Computed values

Within WC, a sheet of Hf2ZrTaSe8 (+1% uniaxial strain in its plane, at right angles to a shortest lattice vector, other dimensions held) is found to have a N(E) within ~0.2 eV of E$_F$ of 0.312 states/eV per atom.
Within PBEsol0, ScIn2BN4 (P3m1) is found to have a calculated lowest direct band-gap energy E$_{dir}$ of 2.270 eV.
In experiments on Ge (Fd-3m), the shear modulus is 55.3 GPa, the Young's modulus is 130 GPa, the C11 is 128.53 GPa (single crystal, 293 K, high purity), the C12 is 48.3 GPa (diamond, 300 K), the C44 is 67.1 GPa (at room temperature, by ultrasonic waves, on a single crystal) and the Poisson's ratio is 0.26 (diamond, 300 K). Within PET-MAD-S 1.6 (machine-learned potential), diamond-cubic germanium (Fd$\bar{3}$m, cubic) is found to have a Hill-averaged shear modulus G$_H$ of 35.94 GPa, a Hill Young's modulus E$_H$ of 89.88 GPa, an elastic stiffness coefficient c$_{11}$ of 95.33 GPa, an elastic stiffness coefficient c$_{12}$ of 42.37 GPa, an elastic stiffness coefficient c$_{44}$ of 44.09 GPa and a Poisson's ratio (Voigt–Reuss–Hill average) of 0.250.
trigonal ordered W$_{0.5}$Mo$_{0.5}$N (P3m1, trigonal) was studied in SevenNet-0 (machine-learned potential), where its compression modulus equals 283 GPa.
AgLaO2 (R-3m) was studied in GGA-PBE (remark: doubtful), where its harmonic mean of the directional hole effective masses equals 0.961 m0.
tetragonal ordered Cd$_{0.5}$Hg$_{0.5}$O (P4/mmm, tetragonal) (uniaxial ε_[100] = +2.25%, ε$_⊥$ = 0) was studied in LDA, where its calculated VBM–CBM gap equals 0.00 eV.
tetragonal ordered Mg$_{0.5}$Cd$_{0.5}$SnP$_2$ (I$\bar{4}$, tetragonal) was studied in PET-OMat-S (machine-learned potential), where its elastic stiffness coefficient c$_{44}$ equals 39.95 GPa, its Poisson's ratio (Voigt–Reuss–Hill average) equals 0.277, its longitudinal wave speed c$_L$ in a polycrystal equals 4.854 km s⁻¹, its S-wave velocity of the polycrystalline material equals 2.698 km s⁻¹ and its Debye temperature Θ$_D$ from the average sound velocity equals 302.6 K.
tetragonal HfVN$_2$ (P4/mmm, tetragonal) (alternating spin-up and spin-down (110) planes) was studied in GGA-PBEsol, where its N(E) within ~0.4 eV of E$_F$ equals 0.663 states/eV per atom and its relative energy vs. FM start equals -22.27 meV per V atom.
A 2D sheet of ZnGa$_2$Se$_4$ (zinc gallium selenide) was studied in PET-MAD-S 1.6+D3(BJ) (machine-learned potential), where its in-plane ⟨Y$_{2D}$⟩ equals 96.06 N/m.
NaLiNb2O6 (R3) (-2.4% uniaxial strain along [0001]) was studied in GGA-PBEsol, where its calculated lowest direct band-gap energy E$_{dir}$ equals 3.129 eV.
Within r²SCAN, a 2D sheet of ordered W$_{0.25}$Mo$_{0.75}$O$_3$ (uniaxial strain of +2% in the sheet plane, transverse to the shortest primitive vector, no Poisson relaxation) (remark: doubtful) is found to have an ionization potential (IP) of 8.31 eV.
HfZr2Ta3N6 (Pmm2) (-0.5% biaxial strain in the (010) plane) was studied in r2SCAN+SOC, where its N(E) within ~0.4 eV of E$_F$ equals 0.352 states/eV per atom.
Experiment gives CuAl2 (I4/mcm) a volume of 14.96 Å³/atom (diffraction). fluorite-type copper dialuminide was studied in EAM (force field), where its mean atomic volume equals 17.0 Å3/atom.
rhombohedral Zn$_6$S$_4$TeSe (R3, rhombohedral) was studied in MACE-MPA-0 (machine-learned potential), where its enthalpy of formation equals -0.71 eV/atom.
Within optB88-vdW, TaCrN2 (Imm2) is found to have a mean atomic volume of 9.7 Å3/atom.
monoclinic NiTeO$_3$F (P2$_1$/c, monoclinic) was studied in PBE+U, where its net spin moment equals 0.00 μ_B/atom.